Computed values

crystal; symmetry; system; functional; remark; result; measured
WSTe; P6_3mc, no. 186; 2D sheet, 4 layers; DFT (LDA); doubtful; work function 3.42 eV; -
CdPdHf4(100) surface; C2/m, no. 12; 11.8 Å film; DFT-PBEsol; -; calculated band gap 0.00 eV; -
AgCaAs(11-20) surface; P6_3/mmc, no. 194; 11.1 Å film; TPSS; doubtful: the gap is so narrow that the bands may be crossed or inverted; calculated band gap 0.02 eV; -
W2Mo2SSe7; Cm; V substituting for Mo (site 2 of 2), 25% V; PBE+D3(BJ); -; "lattice constant a 25.78 Å; lattice constant b 3.266 Å; lattice constant c 5.654 Å; mean distance from the doped site to its 6 nearest neighbours 2.474 Å; change in volume per atom -0.694 %"; -
AlHf; P-6m2, no. 187; -; DFT-PBEsol; doubtful: it includes the strain energy of another functional's geometry; formation energy -0.25 eV/atom; AlHf (Cmcm): formation enthalpy = -79.79 kJ/mol (direct synthesis calorimetry)
ordered NbAs0.5P0.5; Imm2, no. 44; -; DFT-PBE; doubtful; "density of states within about 0.2 eV of the Fermi level 0.174 states/eV per atom; mean Fermi velocity 3.148 10⁵ m/s"; -
AlFe2Mn; I4/mmm, no. 139; substitutional Cr on the Mn site, 1 in 8; DFT-PBEsol; doubtful: the moment doesn't fit the electron count, so bands are partly filled on this k-mesh; "net spin moment of the cell 2.337 μB; largest spin moment on one atom 2.233 μB"; -
lead selenide (PbSe); Cmcm, no. 63; 2D sheet, 2 layers; HSE06@PBE; -; calculated smallest direct gap 1.565 eV; bulk PbSe (rocksalt, Fm-3m): smallest direct gap = 0.29 eV (300 K)
TiSi; Cmmm; -; PET-OMAD-S (machine-learned potential); -; formation energy -0.62 eV/atom; TiSi (Pnma): formation enthalpy = -143 kJ/mol (mass spectrometry)
CuPt-ordered Ga2PAs; R3m; (11-20) surface, 4.0 Å film; DFT-PBE; -; electron affinity 3.65 eV; -
GaInAsSb(11-20) surface; R3m, no. 160; 8.5 Å film; DFT (LDA); -; surface energy 0.46 J/m2; -
ordered Ge1.5Si1.5N4; P-6, no. 174; neutral vacancy on the N sublattice (next to 3 Si), 28-atom cell, from the pure elements; PET-OMat-S (machine-learned potential); -; formation energy 4.51 eV; -
NiCoSi4(11-20) surface; R-3m, no. 166; 3.8 Å film; DFT (LDA); -; surface energy 1.88 J/m2; -
ordered AlAs0.75P0.25; P-43m, no. 215; -; RPBE; -; "Vickers hardness (empirical estimate) 6.241 GPa; longitudinal speed of sound in a polycrystal 6.147 km/s; transverse speed of sound in a polycrystal 3.572 km/s; elastic Debye temperature 413.1 K"; -
Sn2GeSiO8; C2; -; DFT (r2SCAN); -; formation energy -1.90 eV/atom; -
ordered Ta0.5Nb2.5N5; Cm, no. 8; -; MACE-MPA-0 (machine-learned potential); -; volume 13.2 Å³/atom; -
WTaS3Se; P3m1, no. 156; substitutional As on the Se site, 1 in 4; r²SCAN+rVV10; -; density of states within about 0.4 eV of the Fermi level 0.502 states/eV per atom; -
Pb3Sn2Ge5; R3m, no. 160; substitutional Bi on the Sn site (site 1 of 2), 25% Bi; DFT (LDA); -; density of states within about 0.4 eV of the Fermi level 0.173 states/eV per atom; -
CdSiCTe(11-20) surface; R3m, no. 160; 5.8 Å film; DFT (r2SCAN); -; "mean distance to the nearest neighbour 2.058 Å; distance between the film's outermost nuclei 4.252 Å; shortest distance between two atoms 1.717 Å"; -
ruthenium aluminide (RuAl); R-3m, no. 166; -; DFT-PBE; -; resistivity times mean free path, ρλ (along c) 5.752 10⁻¹⁶ Ω m²; -
sodium hexafluorobismuthate (NaBiF6); Fm-3m, no. 225; -; DFT-PBEsol; -; formation energy -2.16 eV/atom; -
beta-lithium sulfate; -; -; DFT (r2SCAN); -; formation energy -2.05 eV/atom; formation enthalpy = -1434.4 kJ/mol, or -2.1238 eV/atom (II)
InGaAl3As5; R3m; Sn substituting for In, 1 in 4; DFT-PBE; -; substitution energy 0.89 eV; -
T2-MgAl2C2; P-3m1; Sn substituting for Al, 1 in 12; DFT-PBEsol; doubtful; "net spin moment of the cell 0.114 μB; largest spin moment on one atom 0.005 μB"; -